First-principles data

Q: What does PBEsol give for rhombohedral IrNiSi4 (R-3m) (at p = 2.5 GPa)?
A: The density of states N(E) averaged over approximately EF ± 0.2 eV is 0.215 states/eV per atom.

Q: What does PW91 give for tetragonal V2Ir3Cu3 (P-4m2) (at p = 15 GPa)?
A: The density of states N(E) averaged over approximately EF ± 0.2 eV is 0.954 states/eV per atom.

Task: estimate the PBEsol result for tetragonal ordered In0.2Ga0.8P (I-4m2).
Answer: conduction-band effective mass 0.16 m_e

Task: estimate the r2SCAN result for rhombohedral ZnSnO3 (R3c) (+3% (0001) biaxial strain).
Answer: static εr 19.7

Q: What does PBEsol give for cubic Ti3Ni5 (Im-3m)?
A: The volume per atom is 12.2 Å³ per atom.

Task: estimate the SevenNet-0 (machine-learned potential) result for rhombohedral Nb2MnCoSb2 (R3m) (under uniaxial strain of +3% in the [11-20] direction, other dimensions fixed).
Answer: energy difference ΔE with respect to the unstrained lattice 8.715 meV/atom and uniaxial tensile stress (negative in compression) 4.831 GPa

Q: What does PBE give for hexagonal ZrSiC2 (P6_3mc) (lattice parameters set to TiSiC2 values)?
A: The calculated electronic band gap is 0.42 eV.

Q: What does GFN1-xTB (tight binding) give for NiSi (P63/mmc) (started as NiAs type)?
A: The volume per atom is 14.2 Å³ per atom.
As measured, NiSi (Pnma) has a volume of 12.10 Å³/atom (diffraction).

Q: What does r2SCAN give for trigonal ScGa5N6 (P3m1)?
A: The calculated electronic band gap is 2.48 eV.

Task: estimate the PBEsol result for monoclinic ordered ZrNiGe0.25Si0.75 (Pm).
Answer: density of states N(E) averaged over approximately EF ± 0.4 eV 0.486 states/eV per atom

Q: What does PBE+D3(BJ) give for SnPtS4 (P-3m1)?
A: The second-order elastic constant C13 is 23.12 GPa, the second-order elastic constant C33 is 30.76 GPa, the second-order elastic constant C44 is 16.72 GPa and the ν (Hill average) is 0.237.

Q: What does PBE give for tetragonal HfZrNbN3 (I4mm)?
A: The E_f is -1.52 eV/atom.

Task: estimate the r²SCAN+rVV10 result for tetragonal ZnSnO2 (P4mm).
Answer: calculated electronic band gap 1.66 eV

Task: estimate the PBEsol result for orthorhombic YSc2N3 (Immm).
Answer: maximum distance from Sc to its first-shell neighbors 2.314 Å

Q: What does GFN1-xTB (tight binding) give for trigonal Ge7C (P3m1)?
A: The volume per atom is 21.5 Å³ per atom.

Task: estimate the MACE-MPA-0 (machine-learned potential) result for cubic CaMn2Se4 (Fd-3m).
Answer: G_VRH 6.21 GPa, E_VRH 18.01 GPa, second-order elastic constant C11 60.75 GPa, second-order elastic constant C12 59.10 GPa and second-order elastic constant C44 16.95 GPa